Calculated properties

Co2Al5 [C2/m, #12], Fe on the Co site (FeCo), dopant: Fe, 25% by PBE -> a-axis lattice constant 8.496 Å, b 3.606 Å, unit cell dimension c 6.143 Å, ⟨d_NN⟩ (dopant site, 12-fold coordination) 2.661 Å, relative change in volume per atom -0.043 %
Ga2NP [R3m, #160], (11-20) slab, d_slab = 5.3 Å by optB88-vdW -> electron affinity χ 4.81 eV
Ca2GaSn [Amm2], (010) surface, 4.5 Å film by LDA -> work function Φ 2.17 eV
Ir2PtPdSi4 [Pm, #6], neutral vacant Pt site (VPt), calculated in a cell of 32 atoms by MS2 -> DOS near E_F (about ±0.4 eV) 0.162 states/eV per atom
YRh5 [P6/mmm, #191] by rSCAN -> average volume per atom 16.6 A^3/atom; vs expt.: volume 16.38 Å³/atom (diffraction)
ordered In0.5GaAl0.5O3 [R3, #146] by MACE-MPA-0 (machine-learned potential) -> bulk modulus B 186 GPa
Mg2Ag [I4/mmm], (001) surface, 15.1 Å film by SevenNet-0 (machine-learned potential) -> surface formation energy 0.46 J/m2
Mg2SnS3 [P-3m1, #164], (10-10) slab, d_slab = 6.6 Å by optB86b-vdW (remark: doubtful: it includes the strain energy of another functional's geometry) -> surface formation energy 0.73 J/m2
Ta2O5 [Cmmm], (010) surface, 13.0 Å film by r²SCAN -> electron affinity χ 4.49 eV; vs expt.: Ta2O5 (phase not stated): electron affinity 3.3 eV
Cs2H2SeSO8 [Pc] by PBEsol -> calculated VBM–CBM gap 3.94 eV
PtCdPb [P4/nmm], (100) surface, 14.2 Å film by PW91 (remark: doubtful: it includes the strain energy of another functional's geometry) -> surface formation energy 0.52 J/m2
ordered K0.5Rb0.5Mg2AsS [C222, #21] by PBE (remark: doubtful) -> average electronic part of the relative permittivity 5.582, mean long-wavelength refractive index 2.362
ScTaGaAl [Pmm2, #25] by PBEsol -> average volume per atom 17.1 A^3/atom
ordered W0.5Mo0.5O3 [Pm, #6], nanosheet, 2L by PBE0@PBE -> calculated VBM–CBM gap 2.91 eV
ordered In0.2Al0.8Sb [Imm2, #44] by PET-OMat-S (machine-learned potential) -> ΔE_f -0.13 eV atom⁻¹
Li4AgInSn2 [R-3m], Pb substituting for Ag, 1 in 4 by PBE -> DOS near E_F (about ±0.4 eV) 0.306 states/eV per atom